DFT results

Crystal; Symmetry; Case; experiment; Functional; Remark; Volume [Å³/atom]
tetragonal tantalum dioxide bromide; P4/mmm, #123; -; -; MACE-MPA-0 (machine-learned potential); -; 20.1
TaNbW2S8; P1; -3% biaxial strain in the (100) plane; -; r2SCAN+D3(BJ); -; 17.7
orthorhombic Cr2SrP2; Cccm, #66; -; -; DFT (PBE); -; 18.2
ThCr2Si2-type barium iron arsenide; -; uniaxial [110] strain of +3%; unstrained BaFe2As2 (I4/mmm): volume = 20.43 Å³/atom (293 K, diffraction); DFT (PBE); doubtful; 20.0
monoclinic ordered Sn0.125Si0.875; Pm, #6; ε_biax = -0.75% in the (100) plane; -; DFT (PBE); -; 21.8
SnSi3O8; Cmmm; +1% biaxial strain in the (001) plane; -; rigid-ion Morse (force field); -; 9.3
Sr2PdZnSi6; Cm; at 5 GPa; -; revPBE; -; 18.5
tetragonal ordered Hf0.25Zr0.75Se2; P-4m2, #115; -; -; DFT (PBE); -; 24.2
MgSiN2; P3m1; at 12 GPa; -; SevenNet-0+D3(BJ) (machine-learned potential); -; 10.2
rhombohedral NiCo2Fe2; R3m, #160; uniaxial [11-20] strain of -1.5%; -; MEAM (force field); -; 11.3
In4SbAs3; P-43m; -; -; DFT (PBEsol); -; 29.6
trigonal FeCo3; P-3m1, #164; -; -; DFT (PBE); -; 11.1
hexagonal B3N2Sb; P-6m2, #187; -; -; DFT (LDA); -; 13.4
hexagonal SnCdSe2; P-6m2, #187; -; -; MACE-MPA-0 (machine-learned potential); -; 31.4
trigonal ordered SnS0.75Se0.25Te; P3m1, #156; -; -; rev-vdW-DF2; -; 27.4
B2 PdTi; Pm-3m, #221; -; volume = 16.08 Å³/atom (diffraction); DFT (PBE); -; 16.0
orthorhombic AlIn3Sc2N6; Amm2, #38; uniaxial [010] strain of +1.5%; -; DFT (PBEsol); -; 11.6
rhombohedral MoTaN2; R-3m, #166; -; -; PET-OMat-S (machine-learned potential); doubtful: it relaxed to a cell whose proportions differ from the given one's by over 8%; 10.5
trigonal ordered MoSe0.5Te1.5; P3m1, #156; ε_biax = -1.5% in the (0001) plane; -; PBE+D3(BJ); -; 22.4
trigonal Ga2InN3; P3m1, #156; -; -; DFT (PBEsol); -; 12.7
Sn6S5Se; Amm2; -; -; PET-OMAD-S (machine-learned potential); -; 23.4
tetragonal AgEuSi2; I4_1/amd, #141; -; -; PBE+U; -; 20.7
tetragonal In2CuLiSe4; I-4, #82; ε_biax = -3.6% in the (001) plane; -; DFT (PBE); -; 25.3
cubic thallium fluorosilicate; Fm-3m, #225; ε_biax = -2% in the (111) plane; -; PET-OMAD-S (machine-learned potential); -; 16.4